First-principles data

Q: What does HSE06 give for Na<sub>7</sub>O<sub>3</sub>(OH) in R3m?
A: The calculated minimum vertical gap between the valence and conduction bands is 3.17 eV.

Task: estimate the r2SCAN result for TaNbO<sub>5</sub> in Pnma.
Answer: bulk modulus 186 GPa

Task: estimate the DD-RSH-CAM with spin-orbit coupling result for α-Ga<sub>4</sub>GeO<sub>8</sub>.
Answer: calculated band-gap energy 5.9 eV

Q: What does r²SCAN+rVV10 give for RbKBa<sub>4</sub>O<sub>5</sub> in P2/m?
A: The formation energy is -2.3 eV/atom.

Q: What does r2SCAN give for Sc10RuRhPd6CuHg in P4mm?
A: The calculated density is 7.26 g cm⁻³, the formation energy with respect to competing phases is 5 meV atom⁻¹, the cohesion energy is 4.85 eV/atom and the density of states at the Fermi level is 0.53 per eV per atom.

Q: What does r²SCAN+rVV10 give for Te<sub>2</sub>O<sub>5</sub> in P2<sub>1</sub>?
A: The calculated density is 5.78 g cm⁻³, the formation energy with respect to competing phases is -1 meV atom⁻¹ and the cohesion energy is 3.81 eV/atom.
In the lab, Te2O5 (P21) shows a density of 5.69 g/cm³.

Q: What does PBEsol give for CsSc<sub>13</sub>Ti<sub>6</sub>Se<sub>10</sub>S<sub>22</sub> in P2/m?
A: The bulk modulus is 20 GPa.

Q: What does r²SCAN+U give for TiVO4(OH) in P21/c?
A: The rigidity modulus is 41 GPa and the Young's modulus of elasticity is 99 GPa.

Q: What does derived from the study of a defect (r²SCAN, against HSE06's band edges), and from the study of self-trapping (r²SCAN, with the carrier's self-interaction removed) give for monazite NdVO<sub>4</sub>?
A: The ΔE for replacing h⁺ with H⁺ is -1.84 eV.

Q: What does r²SCAN with the RPA's correction give for BaPd<sub>5</sub> in P6/mmm?
A: The RPA-corrected mean E<sub>vac</sub> for a set of vacancies is 1.24 eV.

Q: What does HSE06 give for Ba4Pd2HfO8 in Cmmm?
A: The net magnetization is 0.0 μB/atom.

Task: estimate the r2SCAN result for YZn in Cmcm.
Answer: bulk modulus 62 GPa
Experiment gives YZn (Pm-3m) a bulk modulus of 64.2 GPa (single crystal, from single-crystal elastic constants).